DFT results

Formula	Symmetry	Functional	Result	observed
scheelite-type lead molybdenum oxide	-	r²SCAN	shear modulus of a randomly oriented polycrystal 26.5 GPa; polycrystalline elastic modulus E 71.1 GPa; isotropic Poisson ratio ν 0.342; elastic constant C12 70.5 GPa; elastic constant C13 54.3 GPa; elastic constant C33 98.2 GPa	shear modulus 25.05 GPa (298 K, Hill average from single-crystal elastic constants, ultrasonic pulse), Young's modulus 66 GPa, Poisson's ratio 0.348 (298 K, Hill average from single-crystal elastic constants, ultrasonic pulse), C12 63.2 GPa (experiment of Gabrielyan 1975), C13 52.8 GPa (experiment of Coquin 1971), C33 93.2 GPa (single crystal)
OsNaO3	Pnma, orthorhombic	SCAN	shear modulus of a randomly oriented polycrystal 101 GPa; polycrystalline elastic modulus E 254 GPa; isotropic Poisson ratio ν 0.261; elastic constant C11 310 GPa; elastic constant C12 83.5 GPa; elastic constant C13 158 GPa	-
rock salt lithium bromide	Fm-3m, cubic	AM05	shear modulus of a randomly oriented polycrystal 16.9 GPa; polycrystalline elastic modulus E 41.3 GPa; isotropic Poisson ratio ν 0.225; elastic constant C11 44.0 GPa; elastic constant C12 15.6 GPa; elastic constant C13 15.6 GPa	shear modulus 14.7 GPa (rock salt, 300 K, Hill average of single-crystal elastic constants, ultrasonic pulse), Young's modulus 37.67 GPa (NaCl structure, polycrystal, 298 K, Voigt-Reuss-Hill average of single-crystal constants, from single-crystal elastic constants), Poisson's ratio 0.256 (298 K, isotropic value quoted from compiled elastic data), C11 39.4 GPa (300 K), C12 18.7 GPa (295 K)
hexagonal ReB2	P63/mmc	PBE+D3	shear modulus of a randomly oriented polycrystal 287 GPa; polycrystalline elastic modulus E 678 GPa; isotropic Poisson ratio ν 0.181; elastic constant C11 668 GPa; elastic constant C12 167 GPa; elastic constant C13 128 GPa	shear modulus 273 GPa (hexagonal ReB2 type, 295 K, resonant ultrasound spectroscopy), Young's modulus 712 GPa, Poisson's ratio 0.163 (polycrystal, 300 K, resonant ultrasound spectroscopy), C11 674 GPa (hexagonal ReB2 type, 295 K, resonant ultrasound spectroscopy), C12 192 GPa (hexagonal ReB2 type, 295 K, resonant ultrasound spectroscopy), C13 185 GPa (295 K, resonant ultrasound spectroscopy)
antifluorite diberyllium carbide	-	MS2	shear modulus of a randomly oriented polycrystal 241 GPa; polycrystalline elastic modulus E 524 GPa; isotropic Poisson ratio ν 0.0881; elastic constant C11 601 GPa; elastic constant C12 18.0 GPa; elastic constant C13 18.0 GPa	Young's modulus 314 GPa (cubic), Poisson's ratio 0.1 (ceramic, 298 K, hot pressed, 92% dense, 90-96% pure)
indium monoantimonide	-	HSE	shear modulus of a randomly oriented polycrystal 23.6 GPa; polycrystalline elastic modulus E 60.1 GPa; isotropic Poisson ratio ν 0.271; elastic constant C11 65.1 GPa; elastic constant C12 33.1 GPa; elastic constant C13 33.1 GPa	shear modulus 22.1 GPa (isotropic average of measured elastic constants), Young's modulus 61.9 GPa (zincblende, isotropic polycrystal average), Poisson's ratio 0.27 (sphalerite), C11 69.18 GPa (single crystal, 0 K, ultrasonic pulses), C12 36.7 GPa (single crystal, 298 K, adiabatic)
calcite (calcium carbonate)	-	B3LYP	shear modulus of a randomly oriented polycrystal 34.3 GPa; polycrystalline elastic modulus E 89.6 GPa; isotropic Poisson ratio ν 0.306; elastic constant C11 153 GPa; elastic constant C12 58.4 GPa; elastic constant C13 53.2 GPa	shear modulus 32.28 GPa (calcite, 298 K, Hill average from measured single-crystal stiffnesses, ultrasonic pulse), Young's modulus 88.3 GPa (polycrystal, compacted powder, extrapolated to zero porosity, four-point beam bending), Poisson's ratio 0.317 (calcite, 298 K, Hill average of single-crystal stiffnesses, ultrasonic pulse), C11 147.97 GPa (calcite, single crystal, 298 K), C12 54.2 GPa (calcite, single crystal), C13 51.1 GPa (calcite)
matlockite-type barium chlorofluoride	P4/nmm, tetragonal	r²SCAN0	shear modulus of a randomly oriented polycrystal 21.5 GPa; polycrystalline elastic modulus E 56.1 GPa; isotropic Poisson ratio ν 0.305; elastic constant C11 79.5 GPa; elastic constant C12 26.2 GPa; elastic constant C13 38.0 GPa	C11 71.9 GPa (sound velocities), C12 28.2 GPa (sound velocities), C13 31.9 GPa (sound velocities)